## rocksalt strontium oxide (Fm-3m)
r2SCAN results
r2SCAN-BTE κ_l ∥ a at 300 K: 13.47 W m⁻¹ K⁻¹
BTE-calculated b-direction phonon thermal conductivity κ_ph at 300 K in r2SCAN: 13.47 W m⁻¹ K⁻¹
lattice thermal conductivity along [001] at 300 K obtained by solving the BTE with r2SCAN force constants: 13.47 W m⁻¹ K⁻¹
phonon mean-free-path at a normalised accumulated thermal conductivity of 0.5 at 300 K (Peierls–Boltzmann equation, r²SCAN): 100.4 nm
isotopically pure average lattice thermal conductivity at 300 K (r2SCAN, BTE): 13.52 W m⁻¹ K⁻¹
4-phonon to total scattering rate ratio for heat-carrying modes (phonon BTE, r2SCAN, 300 K): 11.8 %
experiment: thermal conductivity = 10 W/(m K) (300 K)

## Au3La3Sb4 (I-43d)
r2SCAN results
formation enthalpy: -1.1 eV/atom

## CuPdS2 (Pmna)
r2SCAN results
shear modulus: 15 GPa
modulus of elasticity: 43 GPa

## AsS3Tl3 (R3m)
r2SCAN+rVV10 results
shear modulus: 10 GPa
modulus of elasticity: 26 GPa

## Se5Ta (Cmcm)
r2SCAN+D4 results
theoretical density: 6.34 g cm⁻³
energy relative to the most stable decomposition products: 71 meV/atom
electronic DOS g(E_F): 0.24 per eV per atom

## calcium hexafluoroplatinate (R-3)
r2SCAN results
formation enthalpy: -2.6 eV/atom

## Bi4Sc5Te (I4/m)
rev-vdW-DF2 results
formation enthalpy: -0.8 eV/atom

## CaRhAs2 (Pnma), (301) surface
r2SCAN+rVV10 results
vacuum work function: 4.3 eV

## AgAl3As2Te2 (Cm)
r2SCAN results
theoretical density: 4.65 g cm⁻³
energy relative to the most stable decomposition products: 84 meV/atom
cohesion energy: 3.44 eV/atom

## lanthanum yttrium oxide (R3c)
DD-r2SCANH with spin-orbit coupling results
calculated bandgap energy: 6.7 eV

## Ca3Ga2P4 (C2/c)
the Bethe-Salpeter equation for an X-ray absorption spectrum (on r2SCAN's bands) results
remark: at one of P's 2 sites
BSE-calculated cross-section σ at the first peak of the phosphorus K-edge NEXAFS spectrum: 0.25 Mb

## Li2S2Zn (P3m1), (11-20) surface
r2SCAN+rVV10 results
surface energy: 0.7 J/m2